A (11-20)-oriented film of KScSe2 (about 14 Å thick (on the ordered crystal's own axes), with Rb for the outermost K) was studied in DFT-PBEsol, where its average nearest-neighbor distance equals 2.765 angstrom, its separation of the outermost nuclei along the surface normal equals 13.13 angstrom and its nearest-neighbor distance between a substituted site and the rest of the film equals 3.300 angstrom. When HgSe (sphalerite, F-43m) is measured, the density is 8.25 g/cm³. Within r2SCAN+D3(BJ), orthorhombic HgSe [Pnma] is found to have a crystal density of 8.474 g cm⁻³, an average nearest-neighbor distance of 2.503 angstrom, a unit-cell parameter a of 7.473 angstrom, a cell length b of 6.591 angstrom, a length of lattice vector c of 4.449 angstrom and a mean separation ⟨d⟩ between selenium and its 2 closest neighbors of 2.505 angstrom. The Vac_{Sn}[0] defect in tetragonal Cr2Ni9Sn [P4/mmm] (48-atom cell, from the pure elements) was studied in DFT-PBEsol, where its defect formation energy equals 2.47 eV. a tetragonal Al3Co2Mn(110) slab [P4/mmm] (6.0 Å film) was studied in DFT-PBEsol, where its magnetization M equals 0.50 Bohr magnetons per atom. Within rVV10, the Li_{i}[0] defect in monoclinic SiTe2 [C2/c] (36-atom cell) is found to have a maximum atomic displacement in the host lattice of 0.185 angstrom. The Sb_{Ni} defect in A15 NiV3 (1 in 8) was studied in r2SCAN+rVV10, where its DOS near EF (about ±0.4 eV) equals 1.202 states/eV per atom. Se substituting for S in RaSrS2 [R-3m] (1 in 14) was studied in DFT-r2SCAN, where its unit-cell parameter a equals 4.477 angstrom, its length of lattice vector c equals 22.11 angstrom, its average distance from the impurity site to the 6 nearest atoms equals 3.227 angstrom and its per-atom volume change ΔV/V0 equals 0.790 %. Within DFT (LDA), the (110) surface of Ga2PSb [I-42d] (16.3 Å film) is found to have an ionization potential of 5.07 eV. Within DFT-r2SCAN, cubic CoGeRuTi [F-43m] is found to have a magnetization M of 0.25 Bohr magnetons per atom. Within DFT-PBEsol, cubic CoGaMn2 [F-43m] (remark: doubtful) is found to have a DOS near EF (about ±0.4 eV) of 0.524 states/eV per atom, a spin polarization near the Fermi level of 56.02 % and a largest atomic spin magnetic moment of 2.506 μB. a rhombohedral AlCaGa2Pd4(10-10) slab [R-3m] (3.7 Å film) was studied in DFT-HSE06 (remark: doubtful: it includes the strain energy of another functional's geometry), where its surface energy σ equals 1.20 J m⁻². Within DFT-HSE06, a neutral V vacancy in Ta2Nb3VC3 [P3m1] (36-atom cell) is found to have a DOS near EF (about ±0.4 eV) of 0.290 states/eV per atom. Experimentally, La4O12Ti3 (R-3) has a volume of 12.33 Å³/atom (diffraction). rhombohedral La4O12Ti3 [R-3] was studied in DFT-r2SCAN, where its volume equals 12.3 Å³ per atom. Within DFT-r2SCAN, the (100) surface of YB [Cmcm] (5.3 Å film) is found to have a surface energy σ of 1.74 J m⁻². Within SevenNet-0 (machine-learned potential), a tetragonal AlNiSc2(110) slab [P4/mmm] (4.5 Å film) is found to have a surface energy σ of 1.22 J m⁻². rhombohedral Br6CuLiRu [R3] was studied in r2SCAN+rVV10, where its largest atomic spin magnetic moment equals 0.964 μB.